Computed values

1. Sn2ZrSe6 (space group #148): optB88-vdW theoretical band gap 0.0 eV
2. PbMg4SeTe4 (space group #139): HSE06 theoretical band gap 0.9 eV
3. Sr2Ir2GaSi (space group P4mm): HSE06 theoretical band gap 0.0 eV
4. Ba2CrSbO6 (space group Fm-3m), +1.5% biaxial strain in the (111) plane, other dimensions held: r²SCAN theoretical band gap 0.9 eV
5. YScAgIn (space group F-43m): HSE06 theoretical band gap 0.0 eV
6. cubic BaSnO3: HSE12 theoretical band gap 3.2 eV [measured: band gap = 3.0 eV (cubic perovskite, indirect, approximate)]
7. HfCuAg (space group #107), at the lattice parameters of HfAuAg: AM05 theoretical band gap 0.0 eV
8. ordered Mg0.6Cd0.4O (space group #71), at the lattice parameters of Mg3Zn2O5: revTPSS theoretical band gap 1.8 eV
9. ordered CdS0.5Te0.5 (space group #115), under uniaxial strain of +2.4% in the [100] direction: r²SCAN theoretical band gap 0.9 eV
10. SiTe2 (space group #15): SCAN0 theoretical band gap 1.7 eV
11. SrCuSi (space group #187), at the lattice parameters of SrGaSi: HSE06 theoretical band gap 0.0 eV
12. CaSc2O4 (space group Fd-3m): HSE06 theoretical band gap 5.6 eV
13. TaC (space group P-62m): HSE12 theoretical band gap 0.0 eV
14. ZnCd2C3N6 (space group #12), biaxially strained by +1% in the (010) plane: HSE06 theoretical band gap 3.5 eV
15. MgCN2 (space group R-3m), +2% biaxial strain in the (11-20) plane: HSE06 theoretical band gap 4.8 eV
16. ordered Mg0.5Cd0.5S (space group #122): HSE06 theoretical band gap 3.2 eV
17. MgRuAs (space group #189): optB88-vdW theoretical band gap 0.0 eV
18. CsK4Cl5 (space group Immm), on the lattice of CsRb4Cl5: HSE06 theoretical band gap 5.9 eV
19. Rb2AuH5 (space group I4mm), +3.6% biaxial strain in the (001) plane: r²SCAN theoretical band gap 2.0 eV
20. Nb2Si (space group #194): HSE06 theoretical band gap 0.0 eV
21. PdInSb (space group Fmmm): vdW-DF-C09 theoretical band gap 0.0 eV
22. Bi4O7 (space group #2), biaxially strained by -2% in the (001) plane: HSE06 theoretical band gap 2.2 eV [measured: unstrained Bi4O7 (P-1): band gap = 1.82 eV (powder, UV-vis diffuse reflectance)]
23. SnHg2ZnTe4 (space group #160): r2SCAN+D3(BJ) theoretical band gap 0.5 eV
24. LiLuSTe (space group #156): GGA-PBEsol theoretical band gap 1.5 eV